Calculated properties

DD-PBE0 predicts that Fr2ZnTe2 [Ibam] has a computed band gap of 2.9 eV.

GGA-PBEsol predicts that LGSe [P3m1] has a computed band gap of 0.0 eV. Experimentally, LiGaSe2 (Pna21) has a band gap of 3.3 eV (powder, diffuse reflectance).

HSE gives zinc-blende GaAs [F-43m] (+2.25% shear strain between [110] and [001]) a computed band gap of 1.3 eV. In the lab, unstrained GaAs (sphalerite, F-43m) shows a band gap of 1.43 eV (at Γ).

HSE gives RhPdAs [P4/nmm] a computed band gap of 0.0 eV.

HSE predicts that LaZnN [P42/mmc] has a computed band gap of 0.0 eV.

r²SCAN predicts that alpha-lithia (-3% (110) biaxial strain) has a computed band gap of 5.7 eV. In the lab, unstrained Li2O (Fm-3m) shows a band gap of 8.0 eV.

HSE predicts that LiCeS2 [R-3m] (remark: doubtful) has a computed band gap of 2.7 eV.

optB88-vdW predicts that barium metaniobate [C2/m] (-2.4% strain applied along the [001] axis) has a computed band gap of 3.2 eV. Experimentally, unstrained BaNb2O6 (C2221) has a band gap of 3.84 eV (powder, diffuse reflectance).

PBEsol+U gives orthorhombic copper zinc silicon sulfide a computed band gap of 1.7 eV. Experimentally, Cu2ZnSiS4 (Pmn21) has a band gap of 3.25 eV (orthorhombic, wurtzite-derived).

LDA gives RbSnInBr4Cl2 [C2] a computed band gap of 1.9 eV.

HSE gives Sc4N3 [I4/mmm] a computed band gap of 0.0 eV.

HSE gives ordered Ge0.625Si0.375 [Pm] a computed band gap of 0.8 eV.

r²SCAN+rVV10 gives TaFe4Pd [F-43m] a computed band gap of 0.0 eV.

HSE06+D3(BJ) gives BiInS3 [Cmc21] a computed band gap of 2.3 eV. In experiments on BiInS3 (Pnma), the band gap is 1.3 eV (film, 500 nm, optical absorption).

r²SCAN predicts that CoCrN2 [P63mc] (using the CoMoN2 cell parameters) has a computed band gap of 0.0 eV.

DD-RSH-CAM predicts that NaLiMgSe2 [P3m1] has a computed band gap of 3.8 eV.